Compound & Space group & experiment & Theory & Volume per atom [Å³/atom] \\
\hline
2H-WS2 & P63/mmc & volume 17.68 Å³/atom (diffraction) & LDA & 17.1 \\
Hf$_4$NbC$_5$ & I4/mmm & - & MACE-MPA-0 (machine-learned potential) & 12.3 \\
LiHS (lithium bisulfide) & Pcca & LiHS (Ama2): volume 15.90 Å³/atom (diffraction) & SevenNet-0 (machine-learned potential) & 16.2 \\
cubic caesium lead bromide & - & volume 40.45 Å³/atom (diffraction) & CHGNet 0.3.0 (machine-learned potential) & 43.8 \\